{"compound": "C22F14", "space_group": "C2/m", "experimental value": "volume = 12.50 Å³/atom (diffraction)", "method": "optPBE-vdW", "cell volume per atom [Å³/atom]": 12.3}
{"compound": "MnCrGe", "space_group": "No. 194", "method": "PBEsol+SOC", "calculated bandgap [eV]": 0.00}
{"compound": "TiNi₄Si₃", "space_group": "No. 35", "method": "GGA-PBEsol", "density ρ [g/cm^3]": 6.552, "mean nearest-neighbour (NN) spacing [Å]": 2.370, "cell length a [Å]": 5.169, "b-axis lattice constant [Å]": 7.268, "lattice parameter c [Å]": 4.951, "average Ti-site bond length (10 nearest neighbors) [Å]": 2.554}
{"compound": "Ru₂NbV₃", "space_group": "No. 123", "method": "r2SCAN meta-GGA", "remark": "without LO-TO splitting", "top zone-centre optical mode [cm-1]": 302}
{"compound": "FeCo₂Si", "space_group": "No. 225", "experimental value": "ordered moment = 2.6 μB (L2_1 full Heusler, for Fe, 300 K, XMCD at L2)", "method": "HSEsol", "elastic constant C44 [GPa]": 169.9, "largest atomic spin magnetic moment [Bohr magnetons]": 3.293, "polycrystalline Poisson's ratio ν (Hill average)": 0.259, "longitudinal sound velocity v_l (polycrystalline) [km s⁻¹]": 7.362, "isotropic aggregate V_S [km s⁻¹]": 4.196, "Θ_D (elastic) [K]": 628.8}
{"compound": "In4AlN3As2", "space_group": "Cm", "system": "on the lattice of In4AlN3P2", "method": "GGA-PBEsol", "electronic DOS in a window of about ±0.2 eV centered on the Fermi energy [states/eV per atom]": 0.071}
{"compound": "CoFeCr₆B₄", "space_group": "No. 38", "system": "biaxial ε_∥ = -0.8%, (001) plane", "method": "r2SCAN meta-GGA", "cell volume per atom [Å³/atom]": 8.9}
{"compound": "Sn₂Co₂Ni", "space_group": "No. 51", "method": "GGA-PBEsol", "reflectance R at λ = 589 nm [%]": 44.14, "refractive index at a wavelength of 589 nm": 2.709, "k (589 nm)": 2.375, "refractive index at a wavelength of 193 nm": 1.588, "k (193 nm)": 2.407}
{"compound": "BiInCs₂Br₆", "space_group": "No. 225", "method": "HSE06 hybrid DFT", "calculated bandgap [eV]": 1.35}
{"compound": "Cu₂TlCsF₄", "space_group": "No. 23", "method": "r2SCAN meta-GGA", "density ρ [g/cm^3]": 5.638, "mean nearest-neighbour (NN) spacing [Å]": 2.083, "cell length a [Å]": 6.237, "b-axis lattice constant [Å]": 6.761, "lattice parameter c [Å]": 7.549, "mean first-shell distance at the F site [Å]": 1.824}
{"compound": "InFe₂Zr", "space_group": "No. 123", "method": "GGA-PBEsol", "calculated bandgap [eV]": 0.00}
{"compound": "ZrTiMoPd", "space_group": "P4mm", "method": "DFT-LDA", "remark": "doubtful: it includes the strain energy of another functional's geometry", "formation enthalpy [eV per atom]": -0.40}
{"compound": "Ni8Al", "space_group": "I4/mmm", "method": "MACE-MPA-0 (machine-learned potential)", "elastic constant C44 [GPa]": 127.2, "polycrystalline Poisson's ratio ν (Hill average)": 0.311, "longitudinal sound velocity v_l (polycrystalline) [km s⁻¹]": 6.026, "isotropic aggregate V_S [km s⁻¹]": 3.154, "Θ_D (elastic) [K]": 471.1}
{"compound": "AgCo₂Ti₂", "space_group": "No. 127", "method": "r2SCAN meta-GGA", "elastic constant C33 [GPa]": 312.4, "elastic constant C44 [GPa]": 63.49, "polycrystalline Poisson's ratio ν (Hill average)": 0.309, "longitudinal sound velocity v_l (polycrystalline) [km s⁻¹]": 5.834, "isotropic aggregate V_S [km s⁻¹]": 3.069, "Θ_D (elastic) [K]": 426.4}
{"compound": "Au₃GaSbBi", "space_group": "No. 11", "method": "MACE-MPA-0 (machine-learned potential)", "lowest zone-center optical phonon frequency (negative if imaginary) [cm-1]": 20.90}
{"compound": "In₂Ru₈NbSc₅", "space_group": "No. 10", "method": "r2SCAN meta-GGA", "formation enthalpy [eV per atom]": -0.50}
{"compound": "NbTaCr₂C₄", "space_group": "No. 10", "method": "GGA-PBEsol", "remark": "without LO-TO splitting", "top zone-centre optical mode [cm-1]": 704}
{"compound": "Ni₂TiSi₆", "space_group": "No. 71", "method": "WC", "remark": "doubtful: it includes the strain energy of another functional's geometry", "formation enthalpy [eV per atom]": -0.33}
{"compound": "C7H7BrO4", "space_group": "P-1", "method": "SevenNet-0+D3(BJ) (machine-learned potential)", "formation enthalpy [eV per atom]": -0.58}
{"compound": "Y₅CSe₄", "space_group": "No. 87", "method": "DFT-LDA", "formation enthalpy [eV per atom]": -1.67}
{"compound": "In₂Lu", "space_group": "No. 191", "method": "SCAN+rVV10", "formation enthalpy [eV per atom]": -0.49}
{"compound": "α-lithium antimonide", "system": "biaxial ε_∥ = +2.4%, (0001) plane", "experimental value": "Li3Sb (Fm-3m): smallest direct gap = 3.1 eV (film, optical)", "method": "PBE0@PBE", "calculated direct gap E_g,dir [eV]": 3.064}
{"compound": "AgK₅O₂Se", "space_group": "No. 123", "method": "PBEsol+D3", "remark": "doubtful", "harmonic mean of the directional hole effective masses [m_0]": 2.148}
{"compound": "Al₂AuNi₃", "space_group": "No. 191", "method": "GGA-PBEsol", "electronic DOS in a window of about ±0.2 eV centered on the Fermi energy [states/eV per atom]": 0.665}